FeC6N6H4 (P21/c): calculated and measured properties

Volume. Calculations give 13 Å³/atom with r²SCAN+rVV10. Measurements give 13.69 Å³/atom (diffraction).